Computed values

- Ba2LuPaO6 (space group Fm-3m): DFT-r2SCAN cell volume per atom 16.6 Å³ per atom
- KClO4 (space group P21/m): DFT-r2SCAN cell volume per atom 15.2 Å³ per atom; vs experimental value: KClO4 (Pnma): volume 14.80 Å³/atom (120 K, diffraction)
- Be2ScAlO5 (space group Cc): DFT-PBE cell volume per atom 9.2 Å³ per atom
- CsNaRu2O6 (space group C2/m): r2SCAN+rVV10 cell volume per atom 16.9 Å³ per atom
- BaSiB2O6 (space group P2_1/c): DFT-r2SCAN cell volume per atom 11.3 Å³ per atom
- KAu3S2 (space group P-3m1): DFT-r2SCAN cell volume per atom 27.1 Å³ per atom
- PrFe2Si2 (space group I4/mmm), non-spin-polarized: DFT-r2SCAN cell volume per atom 15.9 Å³ per atom; vs experimental value: PrFe2Si2 (I4/mmm): volume 16.21 Å³/atom (diffraction)
- Ac4O5Te (space group I-4m2): DFT-r2SCAN cell volume per atom 22.7 Å³ per atom
- Na3AgCdOF4 (space group P4mm): DFT-r2SCAN cell volume per atom 12.9 Å³ per atom
- SrCaCdP2 (space group P3m1): r2SCANh cell volume per atom 26.0 Å³ per atom
- CaCO3 (space group P-1): DFT-r2SCAN cell volume per atom 12.0 Å³ per atom; vs experimental value: volume 11.35 Å³/atom (293 K, diffraction)
- NaSn (space group I4_1/amd): DFT-r2SCAN cell volume per atom 26.2 Å³ per atom; vs experimental value: NaSn (I41/acd): volume 29.73 Å³/atom (diffraction)
- KRu4O8 (space group I4/m): DFT-PBE cell volume per atom 12.1 Å³ per atom; vs experimental value: volume 11.72 Å³/atom (diffraction)
- Na2O2 (space group P6_3/mmc): DFT-r2SCAN cell volume per atom 12.2 Å³ per atom; vs experimental value: Na2O2 (P-62m): volume 12.40 Å³/atom (diffraction)
- RbLuO2 (space group P6_3/mmc): r2SCANh cell volume per atom 16.2 Å³ per atom; vs experimental value: RbLuO2 (R-3m): volume 15.98 Å³/atom (diffraction)
- UO2 (space group Cmce): r2SCAN+U cell volume per atom 13.7 Å³ per atom; vs experimental value: UO2 (Fm-3m): volume 13.63 Å³/atom (diffraction)
- La6Mn4P4O7 (space group Pccm): DFT-r2SCAN cell volume per atom 18.4 Å³ per atom
- AsBrCl4 (space group P-43m): r2SCAN+D4 cell volume per atom 34.1 Å³ per atom
- AlVO4 (space group C222_1): r2SCAN+U cell volume per atom 19.9 Å³ per atom
- NaNi2O4 (space group R-3m): DFT-r2SCAN cell volume per atom 10.9 Å³ per atom
- PaPtSn (space group F-43m): DFT-r2SCAN cell volume per atom 24.8 Å³ per atom
- BaFe(SO4)2 (space group P-1): r2SCAN+U cell volume per atom 13.7 Å³ per atom
- KNaPrTaO5 (space group P4/nmm): r2SCAN+rVV10 cell volume per atom 15.1 Å³ per atom
- SrPdIn (space group Pnma): r2SCAN+rVV10 cell volume per atom 24.5 Å³ per atom